Formula; Symmetry; Case; Method; Remark; Computed E_gap [eV]; observed
wakefieldite-(Nd) (NdVO4); -; -; DFT (PBEsol); 4f levels left out; 2.96; band gap = 3.72 eV (optical absorption)
AgTaO3; R3c; on the r2SCAN structure; HSE06 with spin-orbit coupling; -; 3.40; -
1T-TiS2; P-3m1; -; HSE06 hybrid DFT; -; 0.75; band gap = 0.17 eV (1T)
YbTe; Fm-3m, cubic; -; BLYP; -; 0.00; band gap = 1.7 eV (lower end of a quoted experimental range)
Sn2P2Se6; P21/c, monoclinic; -; PBE0; -; 2.58; band gap = 1.73 eV (single crystal)
Gd-211 (BaGd2CuO5); -; -; DFT (PBEsol); -; 0.76; -
chalcopyrite ZnGeP2; I-42d; -; rVV10; -; 0.93; band gap = 2.2 eV (chalcopyrite, 298 K)
HgIn2Te4; I-42m; -; RPBE; -; 0.50; band gap = 0.9 eV (defect stannite, single crystal, 300 K, direct, E perpendicular to c, electroreflectance)